Simulation summary

r²SCAN gives In2AlPAs2 [P-3m1] a volume of 20.7 A^3/atom.
HSE predicts that PbRb$_2$Te$_2$ [Ibam] has a volume of 47.8 A^3/atom.
GGA-PBEsol predicts that CaFe2B2 [I4/mmm] has a volume of 12.6 A^3/atom.
MACE-MPA-0 (machine-learned potential) gives SnAlBa$_2$As [P2$_1$/m] a volume of 36.5 A^3/atom.
AM05 predicts that cubic SnSrO$_3$ [Pm$\bar{3}$m] (+3% (111) biaxial strain) has a volume of 14.0 A^3/atom. In experiments on unstrained SnSrO3 (Pnma), the volume is 13.07 Å³/atom (diffraction).
GGA-PBEsol gives ordered KSn$_2$Se$_{0.5}$S$_{3.5}$ [P1] (+1% (010) biaxial strain) a volume of 29.4 A^3/atom.
PET-MAD-S 1.6 (machine-learned potential) gives Ir$_4$LaCaAs$_4$ [P4/mmm] (+1.5% (001) biaxial strain) a volume of 19.3 A^3/atom.
GGA-PBEsol predicts that Al$_4$MgSr [F$\bar{4}$3m] has a volume of 21.0 A^3/atom.
HSE gives RhTa$_3$ [Cmcm] a volume of 16.7 A^3/atom.
AM05 predicts that AlYO$_3$ [R$\bar{3}$c] has a volume of 10.1 A^3/atom. When AlYO3 (P63/mmc) is measured, the volume is 12.34 Å³/atom (diffraction).
r²SCAN predicts that Mn$_4$V$_3$Si [Pmmm] (remark: doubtful) has a volume of 13.3 A^3/atom.
PET-OMat-S (machine-learned potential) predicts that NbNi4 [R-3m] has a volume of 12.5 A^3/atom.
HSE predicts that Zr$_2$MoHfSi$_4$ [Pmmm] has a volume of 16.8 A^3/atom.
SevenNet-0 (machine-learned potential) gives Fe$_3$LaO$_4$ [Pm$\bar{3}$n] a volume of 13.2 A^3/atom.
DFT-LDA gives rock-salt HfN [Fm$\bar{3}$m] a volume of 11.2 A^3/atom. In experiments on it, the volume is 11.53 Å³/atom (diffraction).
SOGGA11 gives NiAgCo$_2$ [P4/mmm] a volume of 13.3 A^3/atom.
r2SCAN+rVV10 predicts that SnPbSeTe [P6$_3$mc] has a volume of 38.0 A^3/atom.
vdW-DF gives AuScTe$_2$ [R$\bar{3}$m] a volume of 28.9 A^3/atom.
SCAN predicts that rock-salt CdO (uniaxially strained by -1.5% along [001]) has a volume of 13.1 A^3/atom. Experimentally, unstrained CdO (Fm-3m) has a volume of 12.94 Å³/atom (diffraction).
GGA-PBEsol predicts that ordered CdTe$_{0.75}$Se$_{0.25}$ [P$\bar{4}$3m] (+0.8% (001) biaxial strain) has a volume of 32.5 A^3/atom.
rigid-ion Morse (force field) predicts that Ti$_2$ZrCa$_3$O$_9$ [P$\bar{3}$m1] has a volume of 12.3 A^3/atom.
PET-OMat-S (machine-learned potential) gives In3As2Sb [P-3m1] (+2.4% uniaxial strain along [0001]) a volume of 25.6 A^3/atom.
GAM gives HfNi6Ge6 [P6/mmm] (-1.5% biaxial strain in the (0001) plane) a volume of 12.8 A^3/atom.
HISS gives Al$_3$Cu$_2$Ru [P$\bar{3}$m1] a volume of 13.0 A^3/atom.
PET-OMat-S (machine-learned potential) predicts that Al$_3$Mn [P4$_2$/mnm] has a volume of 16.2 A^3/atom.
HSE06+D3 predicts that beta-O [R-3m] (+2% biaxial strain in the (0001) plane) (remark: doubtful: two programs disagree under rVV10) has a volume of 19.7 A^3/atom.
MACE-MPA-0 (machine-learned potential) gives Ag$_8$Ta [I4/mmm] (at 2 GPa) a volume of 17.8 A^3/atom.
PET-MAD-S 1.6 (machine-learned potential) gives Al$_3$Ru$_3$NbTi [Pmm2] a volume of 14.7 A^3/atom.
SG4 predicts that BiSbTe$_3$ [C2/m] has a volume of 31.5 A^3/atom.
GGA-PBEsol gives BaScB2O6 [R-3] a volume of 12.9 A^3/atom.
r²SCAN predicts that Ni$_2$La$_3$CaSi$_2$ [P1] has a volume of 23.8 A^3/atom.
r2SCAN+D3(BJ) gives POI3 [Pmn21] a volume of 37.7 A^3/atom.